Computed values

α-NbO2 (I41/a) by HSE06+D3 → isotropic shear modulus 100 GPa, isotropic Young's modulus 266 GPa, isotropic Poisson's ratio 0.327, elastic constant C11 464 GPa, elastic constant C12 100 GPa, elastic constant C13 190 GPa [experiment: shear modulus = 97.19 GPa (tetragonal, 296 K, Hill average from single-crystal constants, ultrasonic pulse), Poisson's ratio = 0.319 (tetragonal, 296 K, Hill average from single-crystal constants, ultrasonic pulse), C11 = 433 GPa (single crystal, 293 K), C12 = 93 GPa (295 K, ultrasonic velocities), C13 = 171 GPa (single crystal, 293 K)]
monoclinic Ba$_{2}$TiO$_{4}$ by BEEF-vdW → volume 18.4 Å³/atom [experiment: volume = 17.61 Å³/atom (diffraction)]
pseudo-hollandite TlCr$_{5}$Se$_{8}$, r²SCAN-relaxed geometry by r2SCAN0 → computed band gap 1.72 eV
GdPt (Pnma) by revPBE+D3 → spin moment of Gd 6.95 μB
CsCdInTe$_{3}$ (C2/c) by optB86b-vdW → volume 40.3 Å³/atom [experiment: volume = 39.58 Å³/atom (293 K, diffraction)]
tolbachite (CuCl$_{2}$) (C2/m) by BEEF-vdW → spin moment of Cu 0.48 μB [experiment: ordered moment = 0.5 μB (for Cu, at 2 K, by neutron diffraction, on a powder)]
Cr$_{2}$SiO$_{4}$ (Fddd) by PBE0 → formation energy -2.36 eV/atom
chalcopyrite ZnSnAs$_{2}$ by AM05 → bulk modulus 58 GPa
WCl$_{6}$ (R$\bar{3}$) by r2SCAN0 → lattice constant a 6.292 Å, lattice constant c 17.238 Å [experiment: a = 6.088, c = 16.68 Å (α)]
chalcopyrite AgFeSe2 (I-42d), on the r2SCAN structure by LAK → computed band gap 0.89 eV [experiment: band gap = 0.23 eV (chalcopyrite)]
barringerite (Fe$_{2}$P) by PBE0 → spin moment of Fe 3.07 μB [experiment: ordered moment = 0.92 μB (single crystal, for Fe, 77 K, polarized neutron diffraction at liquid-nitrogen temperature)]
1T-ZrSe$_{2}$ by PBE0 (remark: the highest of several in any direction) → LO phonon at Γ 270 cm⁻¹